Computed values

| Compound | Space group | System | Functional | Remark | Result | experiment |
|---|---|---|---|---|---|---|
| Ni2CuGa | P4/mmm | +6.75% shear strain between [110] and [001] | r2SCAN | without LO-TO splitting | highest Γ-point phonon frequency 299 cm⁻¹ | - |
| C6 Ca2 Mg1 N6 O6 | R-3, No. 148 | - | r2SCAN | - | calculated bandgap 4.76 eV | - |
| Ra4TeSeF4 | Cmmm | - | HSE06 | - | ω_max(Γ) of the simulation cell 270.7 cm⁻¹; ΔH_mix relative to Ra2TeF2 (I4/mmm) and Ra2SeF2 (I4/mmm) 8.794 meV per atom | - |
| CsK2Au3Bi2 | R-3m | - | HSE06 | - | ω_max(Γ) of the simulation cell 158.3 cm⁻¹ | - |
| Hg1 Mg1 Pb1 Sn1 Te4 | P2/m, No. 10 | - | HSE06 | - | ΔE_f -0.39 eV/atom | - |
| Al1 Pt1 S2 | R-3m, No. 166 | - | HISS | - | calculated bandgap 0.00 eV | - |
| Ba2 O6 Sc1 Zr1 | Fm-3m, No. 225 | - | SevenNet-l3i5 (machine-learned potential) | - | Voigt–Reuss–Hill shear modulus 64.41 GPa; VRH-averaged elastic modulus E 166.3 GPa; single-crystal elastic constant C11 235.6 GPa; single-crystal elastic constant C12 80.89 GPa; single-crystal elastic constant C44 56.98 GPa; Hill-averaged Poisson ratio 0.291 | - |
| Cu4Zn2SiGeS8 | Pm | - | HSE06 | - | calculated bandgap 2.13 eV | - |
| CdAlSiN3 | P21 | - | HSEsol | - | calculated bandgap 3.36 eV | - |
| Ba1 Sn2 Te4 Tl2 | C2/m, No. 12 | - | r2SCAN | - | calculated bandgap 0.61 eV | - |
| rhombohedral dibismuth tritelluride | R-3m, No. 166 | P = 1.5 GPa | PET-OMAD-S+D3(BJ) (machine-learned potential) | - | mean atomic volume 30.6 Å³/atom | Bi2Te3 (R-3m) at ambient pressure: volume = 33.95 Å³/atom (diffraction) |
| Hf1 N2 Sc1 | R-3m, No. 166 | - | LDA | - | DOS within ~0.2 eV of E_F 0.226 states/eV per atom; average electron speed at the Fermi level 8.567 10⁵ m/s | - |
| In2 Mg1 | Cmmm, No. 65 | - | PBEsol | - | DOS within ~0.2 eV of E_F 0.411 states/eV per atom; Voigt–Reuss–Hill shear modulus 10.87 GPa; VRH-averaged elastic modulus E 30.18 GPa; direction-averaged Drude plasma frequency 8.247 eV; orientationally averaged ρλ figure of merit 9.380 10⁻¹⁶ Ω m²; Hill-averaged Poisson ratio 0.388 | - |
| C1 Li1 Sc1 | F-43m, No. 216 | -2% uniaxial deformation along [111] | PBE0 | - | calculated direct band gap 2.315 eV | - |
| C2 Hf4 In1 Se1 | P-6m2, No. 187 | - | TASK | - | DOS within ~0.2 eV of E_F 0.155 states/eV per atom | - |
| PdCo2InSb | P3m1 | - | HSE06 | - | single-crystal elastic constant C33 224.9 GPa; single-crystal elastic constant C44 54.48 GPa; Hill-averaged Poisson ratio 0.316; v_L (polycrystal) 4.719 km s⁻¹; speed of sound (shear waves, polycrystal) 2.449 km s⁻¹; θ_D from the mean sound velocity 323.3 K | - |